First-principles data

Q: What does PBEsol give for SrMg2PbTe4 (P2/m)?
A: The ΘD (elastic) is 211.3 K.

As measured, CuCNS (rhombohedral beta-CuCNS, R3m) has a smallest direct gap of 3.84 eV (film, UV-vis absorption).
Q: What does r²SCAN give for beta-CuCNS (R3m) (-0.8% uniaxial strain along [11-20])?
A: The theoretical direct band gap is 2.846 eV.

Task: estimate the rev-vdW-DF2 result for CuInCl4 (C2/m).
Answer: formation energy per atom -0.96 eV atom⁻¹

Q: What does HSE06 give for ZnNi2AuSc4 (R-3m)?
A: The formation energy per atom is -0.53 eV atom⁻¹.

Task: estimate the HSE06 result for Bi4Sc2Ba3 (C2/m).
Answer: theoretical Eg 0.80 eV

Task: estimate the AM05 result for bct indium metal (+3% axial strain along [001] at fixed cross-section).
Answer: mean density of states in a window of roughly ±0.2 eV centred on EF 0.441 states/eV per atom and average Fermi velocity 15.13 10⁵ m/s

Task: estimate the PBEsol result for GeNi6Ga (P4/mmm).
Answer: magnetic moment 0.10 μ_B/atom

Q: What does PBEsol give for CoGe4 (P3121) (at the lattice parameters of RuGe4)?
A: The mean density of states in a window of roughly ±0.4 eV centred on EF is 0.311 states/eV per atom, the G_VRH is 49.39 GPa, the Young's modulus (Voigt–Reuss–Hill average) is 120.5 GPa, the second-order elastic constant C11 is 136.5 GPa, the second-order elastic constant C12 is 44.73 GPa and the second-order elastic constant C13 is 30.70 GPa.

Task: estimate the r²SCAN result for Cu2RbCsSSe (Amm2).
Answer: formation energy per atom -0.87 eV atom⁻¹

Task: estimate the PBEsol result for Al2Ga3Zr3 (Pmmm) (-0.75% (100) biaxial strain).
Answer: volume per atom 17.6 Å³ per atom

Q: What does BLYP give for Au2Ge (Fm-3m)?
A: The formation energy per atom is 0.18 eV atom⁻¹.

Task: estimate the PET-OMAD-S (machine-learned potential) result for Sn5S2SeTe2 (R-3m) (+1.6% (0001) biaxial strain).
Answer: strain energy 2.103 meV/atom and average in-plane normal stress (+ tensile, − compressive) 0.730 GPa

Q: What does HSE06+BSE give for strontium orthogermanate (I4/mmm)?
A: The reflectance R at λ = 589 nm is 11.28 % and the real part of the complex refractive index at 589 nm is 2.012.

Task: estimate the r²SCAN result for Ga6P2AsSb3 (P3m1) (at the lattice parameters of Al6P2AsSb3).
Answer: incompressibility 60 GPa

Task: estimate the r2SCAN+D3(BJ)-ATM result for C26H16O2 (P21/c) (+2% (010) biaxial strain).
Answer: hole conductivity effective mass (directional harmonic mean) 2.175 mₑ, strain energy 0.363 meV/atom and average in-plane normal stress (+ tensile, − compressive) 0.312 GPa

Task: estimate the PBEsol result for Pt4CoPd (Pmmm).
Answer: mean density of states in a window of roughly ±0.2 eV centred on EF 1.435 states/eV per atom, degree of spin polarisation around EF -18.13 %, largest atomic spin magnetic moment 1.944 Bohr magnetons, spin-orbit-induced magnetic anisotropy energy (positive for an easy axis) -0.046 meV/atom, MAE density (easy axis if positive) -0.513 MJ/m³ and orbital magnetic moment μL of the most magnetic species 0.029 Bohr magnetons

Task: estimate the B1WC result for Cs3ScF6 (Fm-3m) (on the lattice of Cs3TbF6).
Answer: theoretical Eg 7.76 eV

Task: estimate the r²SCAN result for FeYC2 (Amm2).
Answer: magnetic moment 0.44 μ_B/atom

Q: What does MACE-MPA-0 (machine-learned potential) give for PdNi8CuSn2 (P3m1)?
A: The formation energy per atom is -0.01 eV atom⁻¹.

Q: What does TPSS give for Co7Ti (Fm-3m) (remark: doubtful)?
A: The mean density of states in a window of roughly ±0.2 eV centred on EF is 1.080 states/eV per atom, the degree of spin polarisation around EF is -59.30 % and the largest atomic spin magnetic moment is 1.828 Bohr magnetons.

Task: estimate the r²SCAN result for Nb2Rh2TlSb (I-42d).
Answer: second-order elastic constant C13 125.5 GPa, second-order elastic constant C33 247.1 GPa, second-order elastic constant C44 63.64 GPa, Hill-averaged Poisson ratio 0.333, longitudinal wave velocity of the polycrystalline aggregate 4.971 km s⁻¹ and S-wave velocity of the polycrystalline material 2.490 km s⁻¹

Q: What does MS2 give for BeSb2 (P21/c) (5 GPa)?
A: The theoretical Eg is 0.58 eV.

Q: What does RPA@r2SCAN give for Ti2Ni3Si4 (P-3m1)?
A: The formation energy per atom is -0.30 eV atom⁻¹.

Q: What does HSE06 give for LuY4P5 (I4/m) (+2% (001) biaxial strain)?
A: The theoretical Eg is 0.00 eV.